Calculated properties

Bi2AsS (No. 166) by r2SCAN+rVV10 => atomic volume 25.8 A^3/atom
HgSH (No. 14) by r2SCAN+D4 => bulk elastic modulus 13 GPa
RbBS2 (No. 167) by r2SCAN+rVV10 => modulus of elasticity in shear 5 GPa, modulus of elasticity 14 GPa
Ga3Co (No. 136), temperature: 300, doping: 20 by r2SCAN with spin-orbit coupling => n-type conductivity mass at room temperature and a doping level of 10²⁰ cm⁻³ 0.44 m_0, transport effective mass of holes for p = 10²⁰ cm⁻³ at room temperature 0.49 m_0
Sc3S2 (No. 166), no spin by DFT (r2SCAN) => heat of formation -1.69 eV atom⁻¹
X2-Sc2SiO5 (No. 15), compare: mixture by RPBE => volume V from the Hammer–Hansen–Nørskov functional (RPBE) 12.39 A^3/atom, RPBE formation energy -3.092 eV atom⁻¹
(0001) Bi3SeS2 surface (No. 164) by r2SCAN+rVV10 => surface energy σ 0.15 J/m²
LaThH4 (I41/amd), ion: H, by: vacancy, directions: 1 by r2SCAN (on a learned potential's structures, which DFT didn't relax again where its forces were small, with any size correction from that potential's own relaxations) (remark: here with no correction for the supercell's size) => Em(V_H) along the lowest-barrier path 0.77 eV
AlMgBO4 (No. 62) by r2SCAN+rVV10 => atomic volume 8.6 A^3/atom [expt.: volume 8.66 Å³/atom (diffraction)]
FeCuO3 (No. 148) by hybrid DFT (HSE06) => computed minimum direct band gap 1.60 eV
Sr3As2O8 (No. 166) by hybrid DFT (HSE06) => Young's modulus calculated with HSE06 101 GPa, modulus of elasticity in shear 39 GPa, K 86.4 GPa, smallest directional shear modulus 30.0 GPa
MoWTa3 (No. 12) by DFT (r2SCAN) => bulk elastic modulus 236 GPa